First-principles data

When V_Ba⁰ in BaHg intermetallic (Pm-3m, cubic) (supercell of 32 atoms) is calculated with SCAN, the D(E) averaged from about 0.4 eV below to about 0.4 eV above EF is 0.775 states/eV per atom.
When O_i⁰ in indium aluminum nitride (In5AlN6) (P3m1, trigonal) (36 atoms per supercell, pure elements as reference) is calculated with MACE-MPA-0 (machine-learned potential), the formation energy E_f is -1.05 eV.
When the (100) surface of θ-Al2O3 (C2/m) (17.4 Å film) is calculated with PBE, the CBM depth below vacuum is 2.63 eV. Experimentally, Al2O3 (amorphous) has an electron affinity of 3 eV.
We ran PBE0@PBE on the (100) surface of calcium cadmium fluoride (CaCdF4) (Pmmn, orthorhombic) (film 3.9 angstroms in thickness) and found that its calculated energy gap is 6.96 eV.
We ran HSE06@PBE on an o-HfO2(010) slab (Pca21, orthorhombic) (film 15.0 angstroms in thickness) and found that its ionisation energy is 8.24 eV.
When the (001) surface of Ir2Co3 intermetallic (Immm, orthorhombic) (film 6.5 angstroms in thickness) is calculated with LDA (remark: doubtful: it includes the strain energy of another functional's geometry), the surface energy σ is 3.84 J/m2.
We ran PBE+U on Ba2SbVO6 (Fm-3m, cubic) and found that its calculated energy gap is 0.00 eV.
When the (100) surface of lautite (CuAsS) (Pnma, orthorhombic) (film 11.3 angstroms in thickness) is calculated with BLYP (remark: doubtful: it includes the strain energy of another functional's geometry), the surface energy σ is 0.22 J/m2.
When an ordered AlP0.6As0.4(100) slab (Imm2, orthorhombic) (film 4.0 angstroms in thickness) is calculated with vdW-DF-cx, the CBM depth below vacuum is 3.79 eV.
We ran r2SCAN on the (010) surface of hafnium tungsten oxide (HfWO4) (Cmmm, orthorhombic) (film 6.9 angstroms in thickness) and found that its mean nearest-neighbour distance is 1.956 angstrom, its extent of the slab's atomic coordinates along the surface normal is 6.213 angstrom and its minimum nearest-neighbour distance is 1.869 angstrom.
When Al4P2AsSb (R3m, rhombohedral) is calculated with PBE, the c13 is 34.18 GPa, the c33 is 138.7 GPa, the c44 is 33.79 GPa, the polycrystalline Poisson's ratio ν (Hill average) is 0.258, the HV (empirical estimate) is 5.895 GPa and the longitudinal wave velocity of the polycrystalline aggregate is 6.099 km/s.
We ran r2SCAN on Ta2NbWCo12 (I4/mmm) and found that its D(E) averaged from about 0.4 eV below to about 0.4 eV above EF is 0.787 states/eV per atom.
When Br_Se (3-fold site) in GeSc2Se2Te2 (R3m, rhombohedral) (1 out of 8) is calculated with rVV10, the unit-cell edge length a is 3.989 angstrom, the c-axis length is 41.50 angstrom, the average distance from the impurity site to the 3 nearest atoms is 2.811 angstrom and the relative change in volume per atom is 0.014 %.
We ran PET-OMAD-S+D3(BJ) (machine-learned potential) on Li2Zn2AsP (P-4m2) and found that its mixing enthalpy with respect to F-43m LiZnP and F-43m LiZnAs is 4.328 meV per atom.
We ran r2SCAN+D3(BJ) on a 2D sheet of BiSbSeTe2 (Pm, monoclinic) (1-layer-thick film) and found that its calculated smallest direct gap is 1.169 eV.
We ran PBE on tantalum silicide (TaSi) (P63/mmc, hexagonal) (remark: doubtful) and found that its average Fermi velocity is 3.956 10⁵ m/s.
When BaPbTiSnO6 (F-43m, cubic) is calculated with MS2 (remark: doubtful), the hole conductivity effective mass (directional harmonic mean) is 1.642 m₀.
When a wurtzite SnC(10-10) slab (P63mc, hexagonal) (12.3-Å-thick slab passivated with hydrogen) is calculated with PBEsol, the ionisation energy is 4.44 eV.
We ran r2SCAN+rVV10 on Pb_Al in lanthanum yttrium aluminum oxide (LaYAl2O6) (R32, rhombohedral) (1 out of 8) and found that its total spin moment ms of the cell is 1 Bohr magnetons and its max. atomic spin moment ms is 0.147 Bohr magnetons.
When cubic BaTiO3 (Pm-3m, cubic) is calculated with PBE, the average volume per atom is 13.2 A^3/atom. Experiment gives BaTiO3 (Pm-3m) a volume of 12.89 Å³/atom (diffraction).
We ran AM05 on B20 NiSi (P213) and found that its D(E) averaged from about 0.2 eV below to about 0.2 eV above EF is 0.331 states/eV per atom.
We ran LDA on an ordered In0.5Al0.5N(110) slab (I-42d, tetragonal) (film 10.0 angstroms in thickness) (remark: doubtful: it includes the strain energy of another functional's geometry) and found that its surface energy σ is 2.07 J/m2.
We ran PBE+D3(BJ) on a neutral S vacancy (site 7 of 7) in Ti2Sn2S7Te (Pm) (24-atom cell) (remark: doubtful) and found that its D(E) averaged from about 0.4 eV below to about 0.4 eV above EF is 0.189 states/eV per atom.
We ran HSE06@PBE on an In3AlGa2P3As3(010) slab (Cm, monoclinic) (film 12.2 angstroms in thickness) and found that its CBM depth below vacuum is 3.76 eV.